First-principles data

Within WC, tetragonal Ba2SnTiO6 (barium tin titanium oxide) (P4/mmm) is found to have a calculated smallest direct gap of 2.122 eV.
Within PBE+U, tetragonal ZnMnNiO4 (zinc manganese nickel oxide) (P4322) is found to have an energy of formation of -1.6 eV per atom.
rhombohedral Cs2Mn3CoF12 (cesium manganese cobalt fluoride) (R-3m) was studied in PBE+U, where its lattice constant a equals 7.554 Å and its lattice constant c equals 18.59 Å.
Within PET-OMat-S (machine-learned potential), rhombohedral LiFePO4 (R-3) (remark: not the ground state) is found to have a lowest optical phonon at the zone centre (negative if imaginary) of 94.36 cm⁻¹.
A sheet of ZrTiSn2S8 was studied in GGA-PBEsol, where its lattice constant a equals 6.193 Å, its lattice constant b equals 7.231 Å, its mean distance to the nearest neighbour equals 2.463 Å, its height between the outermost atoms equals 2.936 Å, its shortest distance from Ti to its first shell of neighbours equals 2.372 Å and its longest distance from Ti to its first shell of neighbours equals 2.550 Å.
In the lab, unstrained LaNbO4 (monoclinic fergusonite, C2/c) shows a band gap of 4.35 eV (powder, UV-vis diffuse reflectance). Within GGA-PBE, orthorhombic LaNbO4 (lanthanum niobium oxide) (Pmc21) (lattice fixed to that of YNbO4) is found to have a calculated smallest direct gap of 2.611 eV.
Within EAM (force field), FeCo2Ni (Pmm2) (remark: without LO-TO splitting) is found to have a top optical phonon of 308 cm⁻¹.
Within GGA-PBEsol, NaSbF6 (Fm-3m) (+1.6% uniaxial strain along [110], other dimensions held) is found to have a mean electron mass of 0.92 electron masses.